With revPBE+D3(BJ), we obtain for Hg2AsCl (R3m) a volume of 30.1 Å³ per atom.
Calculations on tetragonal Cd3Al (P4/mmm, no. 123) (using the Ga3Al cell parameters) with GGA-PBE (remark: doubtful) yield a mean Fermi velocity of 11.71 10⁵ m/s.
With rSCAN, we obtain for CrTiNbN3 (P3m1) a density of states within about 0.2 eV of the Fermi level of 0.342 states/eV per atom, a spin polarisation near the Fermi level of -13.43 % and a largest spin moment on one atom of 2.571 μB.
Calculations on tetragonal NiCdSb3 (I4mm, no. 107) (using the PtCdSb3 cell parameters) with r²SCAN yield a calculated band gap of 0.00 eV.
With GGA-PBE, we obtain for a 2D sheet of ordered In0.5Ga0.5Te a calculated smallest direct gap of 1.456 eV.
Calculations on rhombohedral ScBi2FeO6 (R3, no. 146) with GGA-PBEsol yield a volume of 12.9 Å³ per atom.
With AM05, we obtain for ZrO2 (P42/nmc) a bulk modulus of 199 GPa. In the lab, ZrO2 (phase not stated) shows a bulk modulus of 212 GPa.
With GFN1-xTB (tight binding), we obtain for rhombohedral ordered Si0.5Ge0.5 (R3m, no. 160) ((0001) in-plane biaxial strain of +0.5%) an energy relative to the unstrained cell of 0.551 meV/atom and a mean in-plane stress, positive in tension of 0.753 GPa.
With GGA-PBEsol, we obtain for cubic ytterbium titanate (Fd-3m, no. 227) ((001) in-plane biaxial strain of +3%) (remark: without LO-TO splitting) a top optical phonon of 772 cm⁻¹.
Calculations on orthorhombic tridymite (silica) (C2221, no. 20) with PBE0@PBE yield a calculated band gap of 8.18 eV. Experiment gives SiO2 (α-quartz, P3121) a band gap of 8.9 eV.
Calculations on hexagonal RbSr2AsI2 (P-6m2, no. 187) with PET-MAD-S 1.6 (machine-learned potential) yield a shear modulus (Hill average) of 9.77 GPa, a Young's modulus (Hill average) of 25.60 GPa, an elastic constant C11 of 31.95 GPa, an elastic constant C12 of 19.98 GPa, an elastic constant C13 of 13.87 GPa and an elastic constant C33 of 42.52 GPa.
Calculations on pyrochlore indium disilicate (pressure: 6 GPa) with r²SCAN yield a lattice constant a of 9.373 Å, a density of 6.417 g/cm³, a mean distance to the nearest neighbour of 1.852 Å and a mean distance from the Si site to its 6 nearest neighbours of 1.786 Å. In experiments on In2Si2O7 (C2/m) at ambient pressure, the density is 5112 kg/m³. In experiments on In2Si2O7 (Fd-3m) at ambient pressure, a = 9.413 Å (powder, X-ray diffraction).
Calculations on trigonal Zn3S2Te (P3m1, no. 156) with Stillinger-Weber (force field) yield a bulk modulus of 106 GPa.
With r²SCAN, we obtain for ζ-Fe2N-type ditungsten carbide a density of states within about 0.4 eV of the Fermi level of 0.463 states/eV per atom.
Calculations on Nb8CN7 (P-3m1) with r²SCAN yield a density of states within about 0.4 eV of the Fermi level of 0.254 states/eV per atom.
With r²SCAN0, we obtain for cubic ordered Zr0.5Ti0.5O2 (F-43m, no. 216) (using the GeTiO4 cell parameters) a calculated band gap of 7.57 eV. Experiment gives unstrained Zr0.5Ti0.5O2 (alloy, Pbcn) a band gap of 3.65 eV (diffuse reflectance at room temperature).
With HSE06@PBE, we obtain for tetragonal PbAl2HfO6 (P4/mmm, no. 123) (using the BaAl2HfO6 cell parameters) a calculated smallest direct gap of 4.214 eV.
Calculations on cubic Ta3SiC4 (P-43m, no. 215) (uniaxially strained by +2% along [001]) with GGA-PBEsol yield a calculated band gap of 0.00 eV.
With HSE, we obtain for orthorhombic thallium metavanadate (Pbcm, no. 57) a calculated band gap of 3.94 eV.
With r²SCAN, we obtain for SnZrSe4 (I-4) a hole mass (harmonic mean over directions) of 0.879 m_e.
With EAM (force field), we obtain for hexagonal NiFe (P-6m2, no. 187) a volume of 11.3 Å³ per atom. Experiment gives NiFe (P4/mmm) a volume of 11.49 Å³/atom (diffraction).
With GGA-PBEsol, we obtain for orthorhombic Co2Pd (Immm, no. 71) ((001) in-plane biaxial strain of -3%) a net moment of 1.25 μB per atom.
With vdW-DF-C09, we obtain for a sheet of GeS an ionization potential of 4.77 eV.
Calculations on tetragonal LaSi2NbO8 (I-4m2, no. 119) (ε_biax = +2.25% in the (001) plane, all other strains zero) with PBE0@PBE yield a calculated smallest direct gap of 4.935 eV.
With GGA-PBEsol, we obtain for trigonal AuGaOS (P3m1, no. 156) a density of 8.002 g/cm³, a mean distance to the nearest neighbour of 2.159 Å, a lattice constant a of 3.350 Å, a lattice constant c of 6.721 Å and a mean distance from the Au site to its 4 nearest neighbours of 2.453 Å.
Calculations on body-centered cubic silver with GGA-PBE yield a density of states within about 0.2 eV of the Fermi level of 0.288 states/eV per atom, a mean Fermi velocity of 13.72 10⁵ m/s, an elastic constant C11 of 82.46 GPa, an elastic constant C12 of 91.45 GPa and an elastic constant C44 of 52.83 GPa.
With GGA-PBE, we obtain for Sn4SSeTe2 (P2/m) an energy of formation of -0.34 eV per atom.
With GGA-PBE, we obtain for trigonal HfTi2MoN4 (P3m1, no. 156) (pressure: 4.5 GPa) a change in volume of -1.550 %.
Calculations on monoclinic TiV2NbO8 (Pm, no. 6) (uniaxially strained by -1.5% along [001]) with PET-OMat-S (machine-learned potential) (remark: doubtful: it relaxed to a cell whose proportions differ from the given one's by over 8%) yield a volume of 17.8 Å³ per atom.
With PET-OMat-S+D3(BJ) (machine-learned potential), we obtain for trigonal ordered MgS0.5Se0.375Te0.125 (P3m1, no. 156) ((0001) in-plane biaxial strain of +1.5%) a volume of 25.2 Å³ per atom.
With GGA-PBE, we obtain for tetragonal ordered KCd0.5Hg0.5Cl3 (P4/mmm, no. 123) (pressure: 4.5 GPa) a volume of 26.3 Å³ per atom.
Calculations on orthorhombic TiTa2Al9 (Fmmm, no. 69) ((001) in-plane biaxial strain of +1%) with PET-OMat-S (machine-learned potential) (remark: without LO-TO splitting) yield a top optical phonon of 360 cm⁻¹.